Formula, Space group, System, Functional, Result, measured
CoSb2-type rhodium diphosphide, -, "(100) slab, P-terminated, with Rh beneath, from the bulk band edges", hybrid DFT (HSE06), VBM depth below vacuum 5.46 eV, -
stannous sulfide, P4/nmm, -, r²SCAN+rVV10, NN Sn–S separation 2.56 angstrom, -
SrCrF4, I4/mcm, -, r²SCAN+U, atomic volume 14.7 A^3/atom, volume 14.64 Å³/atom (diffraction)
calcium hafnium oxide, R-3, "one calcium and one hafnium atom with their lattice sites swapped, charge: 0", DFT (r2SCAN), formation energy of a close antisite pair 1.76 eV, -